At the PBEsol level, Sc<sub>2</sub>In in #194 shows a lowest optical phonon at the zone centre (negative if imaginary) of 68.73 cm⁻¹, a resistivity from phonons at 300 K (in the basal plane) of 109.8 μΩ cm, a resistivity from phonons at 300 K (along c) of 36.54 μΩ cm, an electron-phonon coupling constant λ of 0.380 and an electrons' mean free path at 300 K of 2.447 nm.

At the HSE06@PBE level, Ba<sub>2</sub>PCl in #166 shows a computed smallest direct gap of 1.823 eV.

At the PBE level, cubic diamond (carbon) (remark: without LO-TO splitting) shows a highest zone-center phonon frequency of 1290 cm⁻¹. As measured, it has a highest zone-centre phonon of 1332.3 cm⁻¹ (diamond, triply degenerate, only first-order mode, Raman).

At the AM05 level, Ru<sub>3</sub>Mo in #123 (lattice fixed to that of W<sub>3</sub>Mo) shows a density of states within about 0.2 eV of the Fermi level of 1.893 states/eV per atom and a largest spin moment on one atom of 0.001 μB.

At the PBEsol level, TiTa2N3 in P-6m2 shows a resistivity from phonons at 300 K (in the basal plane) of 20.80 μΩ cm, a resistivity from phonons at 300 K (along c) of 106.7 μΩ cm, an electron-phonon coupling constant λ of 0.305 and an electrons' mean free path at 300 K of 7.862 nm.

According to PBEsol, PbZnSe2 in P-4m2 has a formation energy of -0.4 eV per atom.

At the PBEsol level, CaCu2Si2 in I4/mmm shows a volume of 16 Å³ per atom. When it is measured, the volume is 16.32 Å³/atom (diffraction).

According to r²SCAN, AlB3N4 in P-4m2 (-2.25% biaxial strain in the (100) plane, other dimensions held) has a computed smallest direct gap of 3.773 eV.

According to PET-OMAD-S (machine-learned potential), B2 LaIn has a volume of 29 Å³ per atom.

According to PET-OMat-S (machine-learned potential), sodium indate (NaInO<sub>2</sub>) in #166 ([0001] axis strained uniaxially by -0.5%) has a volume of 13 Å³ per atom.

According to PBEsol, zinc monoselenide (ZnSe) ([111] axis strained uniaxially by +2%) has a volume of 23 Å³ per atom. When unstrained ZnSe (F-43m) is measured, the volume is 22.76 Å³/atom (diffraction).

According to r²SCAN, GeSi3 in P3m1 has a volume of 21 Å³ per atom.

At the MACE-MPA-0 (machine-learned potential) level, AuGa2 in Fm-3m (on the lattice of PtGa2) shows a shear modulus (Hill average) of 12.80 GPa, a Young's modulus (Hill average) of 37.15 GPa, an elastic constant C11 of 134.1 GPa, an elastic constant C12 of 121.6 GPa, an elastic constant C44 of 20.58 GPa and a Poisson's ratio (Hill average) of 0.451.

According to PBEsol, antifluorite Li2S in Fm-3m has an elastic constant C44 of 34.18 GPa, a Poisson's ratio (Hill average) of 0.184, a longitudinal speed of sound in a polycrystal of 7.176 km/s, a transverse speed of sound in a polycrystal of 4.464 km/s and an elastic Debye temperature of 593.0 K.

According to r²SCAN, ScAl<sub>2</sub>N<sub>3</sub> in #119 (remark: doubtful) has a hole mass (harmonic mean over directions) of 1.766 m_e.

At the LDA level, Al<sub>2</sub>Mo in #140 (lattice fixed to that of Al<sub>2</sub>Cu) shows a computed band gap of 0.0 eV. As measured, unstrained Al2Mo (phase not stated) has a band gap of 0 eV (metallic, no gap).

At the r²SCAN level, AlB2-type lutetium diboride (remark: without LO-TO splitting) shows a highest zone-center phonon frequency of 685 cm⁻¹.

At the r2SCAN+D4 level, BeZnTe<sub>2</sub> in #115 (remark: doubtful: it includes the strain energy of another functional's geometry) shows an energy of mixing from ZnTe and BeTe in the F-43m structure of 18.99 meV/atom.

According to HSE06@PBE, In2AlN3 in P-3m1 (+4.5% shear strain between [0001] and [11-20]) has a computed smallest direct gap of 2.255 eV.

According to PBEsol, HfSiC<sub>2</sub> in #160 ([0001] axis strained uniaxially by +1%) has a computed smallest direct gap of 1.182 eV.

According to PBEsol, C15 CaIr<sub>2</sub> in #227 has a density of 13.42 g/cm³, a mean distance to the nearest neighbour of 2.801 Å, a lattice constant a of 7.491 Å and a mean distance from the Ca site to its 16 nearest neighbours of 3.140 Å. In the lab, it shows a = 7.545 Å (C15).

According to PBE+D3, copper (Cu) ([111] axis strained uniaxially by +2%) has a density of states within about 0.2 eV of the Fermi level of 0.294 states/eV per atom, a mean Fermi velocity of 11.04 10⁵ m/s, a Drude plasma energy (mean over directions) of 9.095 eV, a Drude plasma energy (in the basal plane) of 9.108 eV, a Drude plasma energy (along c) of 9.069 eV and a resistivity times mean free path, ρλ (mean over directions) of 6.596 10⁻¹⁶ Ω m². As measured, unstrained Cu (Fm-3m) has a plasma energy of 8.8 eV (by fitting optical data), a plasma energy of 9.3 eV (optical constants) and a plasma energy of 8.9 eV.

According to PET-OMAD-S (machine-learned potential), body-centered cubic elemental tantalum (+2% (001) biaxial strain) has an energy relative to the unstrained cell of 5.009 meV/atom and a mean in-plane stress, positive in tension of 2.404 GPa.

At the PW91 level, ordered Sc<sub>0.5</sub>In<sub>0.5</sub>N in #166 (-1.2% (10-10) biaxial strain) shows a computed band gap of 1.9 eV.

According to WC, LiBPbO<sub>4</sub> in #82 (remark: doubtful: it includes the strain energy of another functional's geometry) has a formation energy of -1.7 eV per atom.

According to MACE-MPA-0 (machine-learned potential), V2TaNbC4 in P4/mmm has a shear modulus (Hill average) of 182.9 GPa, a Young's modulus (Hill average) of 460.1 GPa, an elastic constant C11 of 551.5 GPa, an elastic constant C12 of 262.4 GPa, an elastic constant C13 of 139.1 GPa and an elastic constant C33 of 668.4 GPa.

According to r²SCAN, ZrTa<sub>2</sub>C<sub>3</sub> in #164 has a computed band gap of 0.0 eV.

According to PBEsol, Ta<sub>3</sub>HfC<sub>4</sub> in #221 has a density of 14.25 g/cm³, a mean distance to the nearest neighbour of 2.238 Å, a lattice constant a of 4.476 Å and a mean distance from the Hf site to its 6 nearest neighbours of 2.238 Å.

At the GW (G₀W₀@PBE) level, rocksalt silver monochloride in #225 shows a computed band gap of 2.1 eV. Experimentally, AgCl (Fm-3m) has a band gap of 3.0 eV.

At the LDA level, B2NP in P-4m2 (remark: without LO-TO splitting) shows a highest zone-center phonon frequency of 923 cm⁻¹.

According to PET-OMAD-S (machine-learned potential), Ir<sub>3</sub>Pt in #221 has a bulk modulus of 326 GPa.

At the PBEsol level, zirconium nickel stannide half-Heusler shows a bulk modulus of 135 GPa.